DFT results

LAK run on orthorhombic AgCu₅Sn₂ [Amm2, No. 38] finished: density of states within about 0.2 eV of the Fermi energy = 0.251 states/eV per atom
revPBE run on tetragonal Pb₂TiSnO₆ [I4mm, No. 107] finished: harmonic mean of the directional hole effective masses = 0.629 m_0
DFT-LDA run on monoclinic ordered Sn₀.₅Ge₀.₅O [Cm, No. 8] finished: formation energy = -1.21 eV/atom
r2SCAN meta-GGA run on spinel CdCr₂S₄, biaxial ε∥ = -1%, (001) plane finished: magnetization M = 0.86 Bohr magnetons per atom; vs experimental value: unstrained CdCr2S4 (spinel, Fd-3m): saturation moment per atom 0.843 μB
PBE+D2 run on MoN [F-43m] finished: density of states within about 0.2 eV of the Fermi energy = 1.084 states/eV per atom, Fermi-surface average of vF = 3.709 10⁵ m/s
PBE0@PBE run on hexagonal WMo₃Se₂Te₆ [P6̄m2, No. 187] finished: calculated lowest direct bandgap = 1.770 eV
optB88-vdW run on rock-salt HfN [Fm3̄m, No. 225] finished: density of states within about 0.2 eV of the Fermi energy = 0.314 states/eV per atom, Fermi-surface average of vF = 10.61 10⁵ m/s, modulus of rigidity (Hill average) = 156.6 GPa, E_Hill = 395.4 GPa, second-order elastic constant C11 = 606.1 GPa, second-order elastic constant C12 = 112.9 GPa; vs experimental value: shear modulus 141 GPa (isotropic average), Young's modulus 411 GPa (rock salt), C11 679 GPa (295 K, neutron scattering), C12 119 GPa (295 K, neutron scattering)
r2SCAN meta-GGA run on trigonal NbMoCN [P3m1, No. 156], ε_[0001] = +1.5%, uniaxial finished: V/N = 10.6 Å3/atom
GGA-PBEsol run on GeSiO4 [C2221], +0.5% biaxial strain in the (010) plane finished: V/N = 14.7 Å3/atom
rVV10 run on monoclinic Ge₂Si₅C₅ [Cm, No. 8], +3.38% shear deformation between [010] and [100] finished: density of states within about 0.4 eV of the Fermi energy = 0.140 states/eV per atom, elastic strain energy = 0.160 meV atom⁻¹, σ_shear = 0.062 GPa
r2SCAN meta-GGA run on monoclinic ordered Ge₀.₅Si₂.₅N₄ [Pm, No. 6], biaxial ε∥ = -3.6%, (100) plane finished: lowest zone-centre optic mode frequency (negative when imaginary) = 154.4 cm^-1, mean high-frequency relative permittivity = 4.079, static refractive index n(0) averaged over directions = 2.020
PBE+D3(BJ) run on ZrTiSe4 [P2/m], +2.4% biaxial strain in the (100) plane, other dimensions held finished: calculated energy band gap = 0.00 eV
GGA-PBEsol run on MgHg3ZnTe5 [Imm2], +1.5% biaxial strain in the (100) plane finished: longest Zn–X distance (X = first-shell neighbor) = 2.694 Å, lattice strain perpendicular to the (100) planes = -1.291 %
PET-OMat-S (machine-learned potential) run on hexagonal Ba₂AgAuBi₂ [P6̄m2, No. 187] finished: lowest zone-centre optic mode frequency (negative when imaginary) = 18.66 cm^-1
GGA-PBE run on trigonal HfZrNbN₃ [P3̄m1, No. 164], ε_[112̄0] = -1%, uniaxial finished: c = 15.70 Å, mass per unit volume = 9.770 g cm⁻³, avg. NN distance rNN = 2.237 Å, shortest Zr–neighbor distance in the first coordination shell = 2.275 Å, longest Zr–X distance (X = first-shell neighbor) = 2.306 Å, mean transverse normal strain = 0.312 %
r2SCAN+SOC run on tetragonal ThSbS [P4/nmm, No. 129], lattice fixed to that of ThSbSe (remark: doubtful) finished: density of states within about 0.2 eV of the Fermi energy = 0.431 states/eV per atom
GGA-PBE run on monoclinic W₂Nb₂Se₇Te [Pm, No. 6], biaxial ε∥ = +3%, (001) plane finished: density of states within about 0.4 eV of the Fermi energy = 0.453 states/eV per atom
GGA-PBE run on trigonal ordered Cd₀.₅Zn₀.₅S [P3m1, No. 156], biaxial ε∥ = +2.4%, (101̄0) plane finished: calculated lowest direct bandgap = 0.993 eV
mBJ run on cubic Rb₂NaAlF₆ [Fm3̄m, No. 225], lattice fixed to that of K₂NaAlF₆ (remark: doubtful) finished: harmonic mean of the directional hole effective masses = 5.564 m_0
GGA-PBE run on monoclinic LuIn₃O₆ [Cm, No. 8] finished: harmonic mean of the directional hole effective masses = 3.140 m_0
GGA-PBE run on orthorhombic Cs₃Rb₃O₂Br₂ [Fmmm, No. 69], biaxial ε∥ = +1.5%, (001) plane finished: longest Br–X distance (X = first-shell neighbor) = 4.132 Å, lattice strain perpendicular to the (001) planes = -0.624 %
GGA-PBEsol run on rhombohedral Li₅NCl₂ [R3̄m, No. 166], ε_[11̄00] = +0.75%, uniaxial finished: static εr = 10.2
GGA-PBEsol run on In2AlN3 [P63mc] finished: V/N = 13.8 Å3/atom
r2SCAN meta-GGA run on orthorhombic TiTaNb₂Ru₄ [Amm2, No. 38], pressure: 6 GPa finished: calculated energy band gap = 0.00 eV
GGA-PBEsol run on cubic BaSrTi₂O₆ [Fm3̄m, No. 225], uniaxially strained by +3% along [111], zero transverse strain finished: electron effective mass = 0.57 m_0
PET-MAD-S 1.6 (machine-learned potential) run on rhombohedral TiSn₃S₇Te [R3m, No. 160] finished: lowest zone-centre optic mode frequency (negative when imaginary) = 55.42 cm^-1
HSEsol run on orthorhombic Ge [Cmcm, No. 63] (remark: doubtful: the step to a band edge, which was taken from another method's bands, may not hold here) finished: calculated energy band gap = 0.65 eV
PBE+U run on tetragonal Sr₃Mn₂O₅F₂ [I4/mmm, No. 139] finished: formation energy = -2.96 eV/atom
GGA-PBEsol run on Ga4SbAs3 [P3m1] finished: mass per unit volume = 5.377 g cm⁻³, avg. NN distance rNN = 2.478 Å, lattice parameter a = 4.073 Å, c = 13.44 Å, average distance from the Sb site to its 4 nearest neighbors = 2.586 Å
PET-OMat-S (machine-learned potential) run on tetragonal GeBiGaS₄ [I4̄m2, No. 119], pressure: 1.5 GPa finished: V/N = 21.7 Å3/atom
PET-MAD-S 1.6 (machine-learned potential) run on ZrZn3 [Pm-3m], on the lattice of ZrHg3 finished: modulus of rigidity (Hill average) = 13.44 GPa, E_Hill = 35.67 GPa, second-order elastic constant C11 = 43.77 GPa, second-order elastic constant C12 = 29.70 GPa, second-order elastic constant C44 = 20.69 GPa, ν (Hill average) = 0.327
PBE0 run on monoclinic Mg₄ZnCdO₆ [Pm, No. 6], +1% biaxial strain in (001), no Poisson relaxation finished: calculated energy band gap = 4.73 eV